Computed values

1. monoclinic PtPdTe<sub>2</sub>Se<sub>2</sub>(010) in No. 14, 6.5 Å thick: r2SCAN meta-GGA surface energy 0.3 J/m²
2. monoclinic VMoAs<sub>4</sub> in No. 8: HSE06 hybrid DFT (remark: doubtful: it includes the strain energy of another functional's geometry) energy of formation -0.4 eV per atom
3. CuHfNS in R-3m: r²SCAN+D3(BJ)-ATM hole mass (harmonic mean over directions) 0.931 m_e
4. PtGaSi in F-43m, Sb substituting for Si, 1 in 8: r2SCAN meta-GGA substitution energy 0.4 eV
5. monoclinic YAu<sub>3</sub>Ga<sub>2</sub>(110) in No. 12, 8.5 Å thick: r²SCAN+SOC work function 4.0 eV
6. hexagonal Zr<sub>3</sub>Ta<sub>2</sub>Ge<sub>3</sub> in No. 193: r2SCAN meta-GGA density of states within about 0.4 eV of the Fermi level 0.541 states/eV per atom
7. trigonal sodium hexafluorotitanate in No. 162: DFT (PBEsol) volume 13 Å³ per atom [experimental value: Na2TiF6 (P-3m1): volume 13.93 Å³/atom (diffraction)]
8. orthorhombic Sc<sub>5</sub>Rh<sub>2</sub>Au in No. 69, point defect v<sub>Sc</sub><sup>0</sup> (9-fold site), 32-atom supercell: r²SCAN+SOC density of states within about 0.4 eV of the Fermi level 0.813 states/eV per atom